{"compound": "PbSiC2", "space_group": "P3m1", "method": "DFT-PBEsol", "V/N [Å³ per atom]": 14}
{"compound": "rhombohedral NaSn2As2", "space_group": "R-3m", "system": "ε_biax = +1% in the (0001) plane", "method": "DFT-PBEsol", "a-axis length [Å]": 4.044, "c lattice constant [Å]": 27.30, "ρ_calc [g/cm3]": 5.287, "avg. NN distance r_NN [Å]": 2.774, "minimum first-shell distance around As [Å]": 2.698, "longest As–neighbour distance in the first coordination sphere [Å]": 2.698, "lab value": "unstrained NaSn2As2 (rhombohedral layered Zintl phase, R-3m): a = 4, c = 27.562 Å (hexagonal setting, powder XRD)"}
{"compound": "tetragonal Ta2MoC3", "space_group": "I4/mmm", "method": "DFT-PBE", "mean density of states in a window of roughly ±0.2 eV centred on E_F [states/eV per atom]": 0.380}
{"compound": "cubic ZnCdNi4O8", "space_group": "F-43m", "method": "DFT-PBEsol", "theoretical bandgap energy [eV]": 0.0}
{"compound": "Pt3IrAl4", "space_group": "R3", "system": "-2% uniaxial strain along [0001]", "method": "DFT-PBEsol", "V/N [Å³ per atom]": 14}
{"compound": "monoclinic Zn4S3Te", "space_group": "Cm", "method": "PET-MAD-S 1.6 (machine-learned potential)", "bulk modulus K [GPa]": 66}
{"compound": "monoclinic Ta2Ru2RhCo3", "space_group": "C2/m", "method": "MACE-MPA-0 (machine-learned potential)", "bulk modulus K [GPa]": 254}
{"compound": "W4Se3Te5", "space_group": "P3m1", "method": "DFT-PBE", "remark": "doubtful: it includes the strain energy of another functional's geometry", "formation energy per atom [eV/atom]": -0.2}
{"compound": "rhombohedral ScGaO3", "space_group": "R32", "method": "SevenNet-l3i5 (machine-learned potential)", "shear modulus (VRH average) [GPa]": 74.55, "polycrystalline Young's modulus (Hill) [GPa]": 196.7, "elastic stiffness coefficient c11 [GPa]": 310.7, "elastic stiffness coefficient c12 [GPa]": 148.5, "elastic stiffness coefficient c13 [GPa]": 116.4, "elastic stiffness coefficient c33 [GPa]": 261.3}
{"compound": "SnSiO4", "space_group": "Cmmm", "system": "+1.6% biaxial strain in the (001) plane", "method": "DFT-PBE", "wavenumber of the lowest-lying optical phonon at the Brillouin zone centre (negative if imaginary) [cm-1]": 149.0}
{"compound": "hexagonal MoSeTe", "space_group": "P63mc", "method": "DFT (LDA)", "remark": "doubtful: it includes the strain energy of another functional's geometry", "formation energy per atom [eV/atom]": -0.4}
{"compound": "trigonal SnO2 (stannic oxide)", "space_group": "P3121", "method": "DFT (LDA)", "V/N [Å³ per atom]": 14, "lab value": "SnO2 (P42/mnm): volume = 11.92 Å³/atom (diffraction)"}
{"compound": "orthorhombic ZrTiSi4", "space_group": "Amm2", "method": "PET-MAD-S 1.6 (machine-learned potential)", "V/N [Å³ per atom]": 15}
{"compound": "Bi2S", "space_group": "P-3m1", "method": "PBE+D3(BJ)", "mean density of states in a window of roughly ±0.4 eV centred on E_F [states/eV per atom]": 0.368}
{"compound": "orthorhombic SnGeS2", "space_group": "Pmn21", "method": "rVV10", "remark": "without LO-TO splitting", "highest phonon wavenumber at q = 0 (without LO–TO splitting) [cm-1]": 294}
{"compound": "rhombohedral InAlO3", "space_group": "R32", "system": "R32 ordering, 12% unlike pairs", "method": "SevenNet-0+D3(BJ) (machine-learned potential)", "V/N [Å³ per atom]": 11}
{"compound": "orthorhombic Al2GaP3", "space_group": "Imm2", "method": "DFT-PBE", "V/N [Å³ per atom]": 21}
{"compound": "monoclinic Mg15V11InPb2", "space_group": "Cm", "method": "DFT-PBE", "a-axis length [Å]": 10.41, "b-axis lattice constant [Å]": 14.31, "c lattice constant [Å]": 8.998, "conventional-cell β [°]": 123.6}
{"compound": "hexagonal Ti7V", "space_group": "P-6m2", "method": "DFT-r2SCAN", "theoretical bandgap energy [eV]": 0.0}
{"compound": "FeSi-type RuSi", "space_group": "P213", "method": "DFT-r2SCAN", "theoretical smallest valence-to-conduction band gap at the same k-point [eV]": 0.398, "lab value": "band gap = 0.31 eV (activated resistivity)"}
{"compound": "bct tin", "space_group": "I4/mmm", "system": "I4/mmm starting geometry", "method": "DFT-PBE", "remark": "doubtful", "average Fermi velocity [10⁵ m/s]": 14.84}
{"compound": "4H-silicon carbide", "system": "ε_biax = -1.2% in the (0001) plane", "method": "PET-OMAD-S+D3(BJ) (machine-learned potential)", "elastic strain energy [meV atom⁻¹]": 5.537, "⟨σ_∥⟩ (tension positive) [GPa]": -7.396}
{"compound": "tetragonal TiNi (nickel titanium)", "space_group": "P4/nmm", "system": "ε_biax = +2% in the (001) plane", "method": "DFT-PBEsol", "a-axis length [Å]": 3.123, "c lattice constant [Å]": 5.506, "ρ_calc [g/cm3]": 6.591, "avg. NN distance r_NN [Å]": 2.489, "minimum first-shell distance around Ti [Å]": 2.489, "longest Ti–neighbour distance in the first coordination sphere [Å]": 3.123, "lab value": "unstrained TiNi (phase not stated): density = 6.45 g/cm³ (55-Nitinol, near-equiatomic)"}
{"compound": "tetragonal Al3Sb2Bi", "space_group": "I-4m2", "method": "DFT-PBE", "formation energy per atom [eV/atom]": -0.1}
{"compound": "Mg2AgZn", "space_group": "Fm-3m", "method": "RPBE", "mean density of states in a window of roughly ±0.2 eV centred on E_F [states/eV per atom]": 0.283, "average Fermi velocity [10⁵ m/s]": 12.44}
{"compound": "trigonal Rh3Si2", "space_group": "P-3m1", "system": "ε_biax = -1% in the (0001) plane", "method": "DFT-r2SCAN", "mean density of states in a window of roughly ±0.2 eV centred on E_F [states/eV per atom]": 0.231, "elastic strain energy [meV atom⁻¹]": 2.784, "⟨σ_∥⟩ (tension positive) [GPa]": -3.162}
{"compound": "Cs2O6IBr", "space_group": "Cm", "system": "-3% biaxial strain in the (001) plane", "method": "GW (G₀W₀@PBE)", "theoretical bandgap energy [eV]": 4.9}
{"compound": "trigonal GaAl2Sb3", "space_group": "P3m1", "method": "GW (G₀W₀@PBE)", "theoretical smallest valence-to-conduction band gap at the same k-point [eV]": 1.082}
{"compound": "β-silicon nitride", "system": "ε_biax = -0.8% in the (10-10) plane", "method": "DFT-PBEsol", "c lattice constant [Å]": 2.887, "ρ_calc [g/cm3]": 3.212, "avg. NN distance r_NN [Å]": 1.730, "minimum first-shell distance around Si [Å]": 1.729, "longest Si–neighbour distance in the first coordination sphere [Å]": 1.740, "out-of-plane strain ε_⊥ for the (10-10) orientation [%]": 0.595, "lab value": "unstrained Si3N4 (β (hP14), P63/m): a = 7.608, c = 2.911 Å; unstrained Si3N4 (β, hexagonal, P63/m): density = 3.19 g/cm³ (theoretical density)"}
{"compound": "Ba2Si", "space_group": "Fm-3m", "system": "-0.75% biaxial strain in the (001) plane", "method": "DFT-PBE", "elastic strain energy [meV atom⁻¹]": 0.825, "⟨σ_∥⟩ (tension positive) [GPa]": -0.397}
{"compound": "kyanite (Al2SiO5)", "method": "rigid-ion Morse (force field)", "V/N [Å³ per atom]": 9, "lab value": "volume = 9.13 Å³/atom (diffraction)"}
{"compound": "orthorhombic PbB2CGe", "space_group": "Ima2", "system": "under an applied pressure of 12 GPa", "method": "revPBE", "mean density of states in a window of roughly ±0.2 eV centred on E_F [states/eV per atom]": 0.145}